* rhombohedral CaLi₄Sb₂ in R-3m: PBEsol volume 21 Å³ per atom
* triclinic C₁₀H₂₄Cu₂N₄O₈ in P-1: r2SCAN+D4 (remark: not the ground state) volume 8 Å³ per atom [lab value: volume = 8.57 Å³/atom (123 K, diffraction)]
* trigonal Al₃As₄In₃P₂ in P3m1, ε_biax = -0.75% in the (0001) plane: HSE06 volume 24 Å³ per atom
* tetragonal NpSi₃ in P4/mmm: BEEF-vdW volume 16 Å³ per atom
* rhombohedral Al₄CoCuTi₂ in R-3m, ε_biax = +0.5% in the (11-20) plane: EAM (force field) volume 16 Å³ per atom
* γ′-tetracobalt nitride: WC volume 10 Å³ per atom
* trigonal Ir₂Mo₃Nb₄ in P-3m1: PET-OMat-S (machine-learned potential) volume 17 Å³ per atom
* monoclinic Ag₂HgS₂SiTe₂ in C2: r2SCAN volume 26 Å³ per atom
* trigonal NbSe₇TeW₃ in P3m1, -3% [1-100] uniaxial strain: rVV10 volume 22 Å³ per atom
* trigonal Cu₄Rh₃Ta₃ in P3m1: MACE-MPA-0 (machine-learned potential) volume 15 Å³ per atom
* orthorhombic Pb₃S₂Te in Immm: r2SCAN volume 29 Å³ per atom
* tetragonal Pd₆TaZn in P4/mmm, under 9 GPa pressure: HSE06 volume 14 Å³ per atom